Simulation summary

Task: estimate the PET-OMAD-S (machine-learned potential) result for Au4 Ti1 (I4/m, #87) (+0.5% uniaxial strain along [100]).
Answer: strain energy 0.103 meV atom⁻¹ and uniaxial normal stress (compression negative) 0.416 GPa

Q: What does PET-OMat-S (machine-learned potential) give for Pt5 V1 (P4/mmm, #123)?
A: The bulk modulus K is 230 GPa.

Q: What does DFT-r2SCAN give for Cu2 Ni3 Sn2 (Cm, #8)?
A: The d_min(Ni–first shell) is 2.402 Å and the longest Ni–neighbour distance in the first coordination sphere is 2.637 Å.

Q: What does DFT (LDA) give for Al3Ni4 (I4/mmm) (on the lattice of Ti3Ni4)?
A: The density of electronic states g(E) within roughly 0.2 eV on either side of the Fermi level is 0.662 states/eV per atom.

Task: estimate the DFT-HSE06 result for Cu3SbSe4 (Pc).
Answer: density of electronic states g(E) within roughly 0.4 eV on either side of the Fermi level 0.386 states/eV per atom

Q: What does DFT-r2SCAN give for Co4 Pt1 Rh3 (R3m, #160)?
A: The density of electronic states g(E) within roughly 0.2 eV on either side of the Fermi level is 1.074 states/eV per atom, the spin polarisation near the Fermi level is -42.01 % and the largest local magnetic moment (spin contribution) is 2.126 μB.

Task: estimate the r2SCAN+SOC result for ordered In0.2Al0.8Sb0.4As0.6 (I-4m2, #119).
Answer: volume per atom 26.5 Å³ per atom

Task: estimate the DFT-PBEsol result for Ge2 Hf1 Ni4 Si2 Zr2 (Immm, #71).
Answer: Debye temperature ΘD from the average sound velocity 487.4 K

Q: What does DFT-PBEsol give for karrooite (MgTi2O5) (Cmcm)?
A: The volume per atom is 11.3 Å³ per atom.
Experiment gives MgTi2O5 (Cmcm) a volume of 11.37 Å³/atom (diffraction).

Task: estimate the DFT-HSE06 result for Al1 Ru2 Ti3 (P4/mmm, #123).
Answer: elastic stiffness constant C33 245.1 GPa, elastic stiffness constant C44 115.9 GPa, Poisson's ratio from the Hill-averaged bulk and shear moduli 0.284, polycrystalline longitudinal sound velocity 6.803 km/s, isotropic aggregate VS 3.737 km/s and Debye temperature ΘD from the average sound velocity 506.4 K

Q: What does SevenNet-l3i5 (machine-learned potential) give for Cu3 Ir2 Ni1 (Pmmm, #47)?
A: The volume per atom is 12.9 Å³ per atom.

Task: estimate the DFT-r2SCAN result for Br4 Cs2 I2 Ta1 (I4/mmm, #139).
Answer: heat of formation -1.52 eV per atom

Q: What does DFT (LDA) give for Mg2ZnAl (P4mm)?
A: The density of electronic states g(E) within roughly 0.2 eV on either side of the Fermi level is 0.401 states/eV per atom, the mean Fermi velocity ⟨vF⟩ is 8.611 10⁵ m/s and the ΔE (vs. P63/mmc phase) is -13.22 meV atom⁻¹.

Q: What does DFT-PBEsol give for B1 Co2 Fe1 (Pnma, #62) (-1% biaxial strain in the (100) plane)?
A: The a is 5.275 Å, the lattice parameter b is 6.420 Å, the cell parameter along the c axis is 4.304 Å, the calculated density is 8.408 g/cc, the mean distance to the closest neighbouring atom is 2.040 Å and the d_min(Co–first shell) is 2.021 Å.

Task: estimate the PET-OMat-S (machine-learned potential) result for Sc4CSeS2 (P-1) (+2.4% biaxial strain in the (001) plane).
Answer: volume per atom 17.8 Å³ per atom

Q: What does r2SCAN+D3(BJ) give for C3H6N8O6 (P-1, #2) (remark: without LO-TO splitting)?
A: The maximum zone-center phonon frequency (no LO-TO splitting) is 3611 cm-1.

Q: What does DFT (LDA) give for ordered InSb0.2As0.8 (I4/mmm, #139) (at 2 GPa)?
A: The density of electronic states g(E) within roughly 0.2 eV on either side of the Fermi level is 0.547 states/eV per atom.

Task: estimate the DFT-HSE06 result for Cl12 Os1 S2 (C2/m, #12).
Answer: magnetization M 0.13 μ_B/atom

Task: estimate the rev-vdW-DF2 result for Bi2 Ge3 O9 (P63/m, #176) (-3.6% biaxial strain in the (11-20) plane).
Answer: computed smallest direct gap 2.934 eV

Task: estimate the MS-PBEl result for CrMoB4 (P6/mmm) (remark: doubtful).
Answer: heat of formation -0.29 eV per atom

Q: What does DFT-PBEsol give for Hf2 Li1 O6 Sc1 (R3, #146)?
A: The isotropic shear modulus μ (Hill approximation) is 83.18 GPa, the Young's modulus E in the Hill approximation is 210.1 GPa, the elastic stiffness constant C11 is 267.7 GPa, the elastic stiffness constant C12 is 108.3 GPa and the elastic stiffness constant C13 is 88.01 GPa.

Task: estimate the AM05 result for rutile molybdenum(IV) oxide (P42/mnm, #136).
Answer: density of electronic states g(E) within roughly 0.2 eV on either side of the Fermi level 0.554 states/eV per atom, spin polarisation near the Fermi level 35.46 % and largest local magnetic moment (spin contribution) 1.676 μB

Task: estimate the PET-OMat-S (machine-learned potential) result for Al5 Co4 W1 (P4/mmm, #123).
Answer: bulk modulus K 182 GPa

Q: What does DFT-r2SCAN give for Cr3 V2 (I4/mmm, #139)?
A: The a is 2.875 Å, the cell parameter along the c axis is 14.45 Å, the calculated density is 7.175 g/cc, the mean distance to the closest neighbouring atom is 2.466 Å, the d_min(V–first shell) is 2.489 Å and the longest V–neighbour distance in the first coordination sphere is 2.875 Å.

Q: What does WC+SOC give for Na2HfF6 (sodium hexafluorohafnate(IV)) (P-31m, #162)?
A: The computed smallest direct gap is 7.548 eV.

Q: What does DFT-r2SCAN give for Ni1 Y2 Zn1 (P21/m, #11)?
A: The density of electronic states g(E) within roughly 0.2 eV on either side of the Fermi level is 0.833 states/eV per atom.

Q: What does PET-OMat-S (machine-learned potential) give for Al1 Pd6 Ta1 (P4/mmm, #123)?
A: The elastic stiffness constant C44 is 96.23 GPa, the Poisson's ratio from the Hill-averaged bulk and shear moduli is 0.295, the polycrystalline longitudinal sound velocity is 4.911 km/s, the isotropic aggregate VS is 2.646 km/s and the Debye temperature ΘD from the average sound velocity is 354.9 K.

Task: estimate the DFT-PBEsol result for Ag2 Cl1 Cs1 O1 (P4/mmm, #123).
Answer: calculated density 5.646 g/cc, mean distance to the closest neighbouring atom 2.543 Å, a 4.363 Å, cell parameter along the c axis 6.182 Å and ⟨d⟩ from the Ag site to its 2 NNs 2.181 Å

Task: estimate the LAK result for Ta1 W3 (Immm, #71).
Answer: density of electronic states g(E) within roughly 0.2 eV on either side of the Fermi level 0.340 states/eV per atom and mean Fermi velocity ⟨vF⟩ 7.699 10⁵ m/s

Q: What does DFT-HSE06 give for AgHf2N3 (P-3m1) (on the lattice of NaHf2N3)?
A: The computed E_gap is 2.94 eV.

Task: estimate the DFT (LDA) result for Cd1 Cu2 S3 Se1 Si1 (P1, #1).
Answer: computed smallest direct gap 1.223 eV

Task: estimate the SCAN result for Ag1 Al3 Co1 Ni1 (P4mm, #99).
Answer: density of electronic states g(E) within roughly 0.4 eV on either side of the Fermi level 0.301 states/eV per atom, spin polarisation near the Fermi level 8.44 % and largest local magnetic moment (spin contribution) 0.787 μB